First-principles data

| crystal | space group | measured | functional | result |
|---|---|---|---|---|
| tetragonal CoNiCu$_{2}$ | P4mm | - | DFT (PBEsol) | lowest optical phonon at the zone centre (negative if imaginary) 140.5 cm⁻¹ |
| rock-salt tin(II) telluride | - | volume = 31.55 Å³/atom (diffraction) | DFT (PBE) | volume 33.4 Å³/atom |